DFT results

Within r²SCAN+rVV10, the zinc hafnium sulfide Zn3HfS5 (P3m1, trigonal) is found to have a volume of 20.6 Å³/atom. Within r2SCAN, the erbium manganese silicide ErMn2Si2 (I4/mmm, tetragonal) is found to have a volume of 15.5 Å³/atom. Within r2SCAN, Rb2AgO(NO3) (Pca21, orthorhombic) is found to have a volume of 18.7 Å³/atom. Within r2SCAN, VRuRhIr intermetallic (Pmmm, orthorhombic) is found to have a volume of 13.6 Å³/atom. Within r2SCAN, the scandium gallium nitride Sc2GaN3 (P63/mmc, hexagonal) is found to have a volume of 12.6 Å³/atom. Within r2SCAN, Ti4MnIn2Ga intermetallic (P4/mmm, tetragonal) is found to have a volume of 17.4 Å³/atom. the tantalum chromium beryllium carbide Ta3Cr2Be12C10 (P4/mmm, tetragonal) was studied in r2SCAN, where its volume equals 8.1 Å³/atom. FeMoF6 (P2/c) was studied in r²SCAN+U, where its volume equals 19.1 Å³/atom. the terbium titanium vanadium nitride TbTiVN4 (P4122, tetragonal) was studied in r2SCAN, where its volume equals 12.3 Å³/atom. the nickel molybdenum oxide NiMo2O7 (Pc, monoclinic) was studied in r²SCAN+U+rVV10, where its volume equals 11.3 Å³/atom. the yttrium scandium hafnium oxide YScHfO5 (Cc, monoclinic) was studied in r2SCAN, where its volume equals 12.9 Å³/atom. Within r²SCAN+rVV10, AlTiNS2 (P-6m2) is found to have a volume of 15.5 Å³/atom. the hafnium ruthenium tantalum oxide HfRuTaO7 (P2/c, monoclinic) was studied in r²SCAN+rVV10, where its volume equals 11.6 Å³/atom. the strontium zirconium niobium nitride SrZr2NbN5 (P21/c, monoclinic) was studied in r2SCAN, where its volume equals 13.2 Å³/atom. Experiment gives Ag3VO4 (C2/c) a volume of 14.58 Å³/atom (100 K, diffraction). Within HSE06, silver orthovanadate (Ag3VO4) (Cmcm, orthorhombic) is found to have a volume of 16.0 Å³/atom. Ag2AlBO4 (P21/c, monoclinic) was studied in r2SCAN, where its volume equals 11.4 Å³/atom. Within r2SCAN, W12Mo13N36 (P3) (no spin) is found to have a volume of 10.8 Å³/atom. In2RuO6 (Pbcn) was studied in r2SCAN, where its volume equals 12.0 Å³/atom. Within r2SCAN, the strontium zirconium vanadium nitride SrZr2VN5 (I4/mcm, tetragonal) is found to have a volume of 12.2 Å³/atom. Within r2SCAN, the calcium nickel selenide CaNi3Se4 (Cmcm, orthorhombic) is found to have a volume of 18.5 Å³/atom. TcAg2Zn intermetallic (P4/nmm, tetragonal) (no spin) was studied in r2SCAN, where its volume equals 15.7 Å³/atom. Within HSEsol, Pd2TiO4 (P2/m) is found to have a volume of 11.1 Å³/atom. Within r²SCAN+rVV10, the bismuth aluminum ruthenium telluride BiAlRuTe5 (Cm, monoclinic) is found to have a volume of 31.0 Å³/atom. Within r²SCAN+rVV10, the gold hafnium sulfide Au2HfS3 (C2/m, monoclinic) is found to have a volume of 22.8 Å³/atom. Within r2SCAN, Cd3MnFe7GaS16 (C2, monoclinic) is found to have a volume of 22.3 Å³/atom. Within r²SCAN+U, MoSbO4 (Cc, monoclinic) is found to have a volume of 13.4 Å³/atom. Rb4AuInSn3 intermetallic (Cc, monoclinic) was studied in r2SCAN, where its volume equals 39.7 Å³/atom. Measurements on LaB3O6 (C2/c) find a volume of 10.60 Å³/atom (diffraction). γ-lanthanum metaborate (no spin) was studied in r2SCAN, where its volume equals 8.9 Å³/atom. the lutetium molybdenum nitride Lu2MoN4 (Fd-3m, cubic) (no spin) was studied in r2SCAN, where its volume equals 13.3 Å³/atom. MoPdAg2 (C2/m) was studied in r2SCAN, where its volume equals 16.2 Å³/atom. Within r²SCAN+rVV10, the lutetium tin oxide Lu2SnO4 (C2/c, monoclinic) is found to have a volume of 15.2 Å³/atom. the zirconium tin germanide ZrSnGe2 (C2/m, monoclinic) was studied in r2SCAN, where its volume equals 20.9 Å³/atom.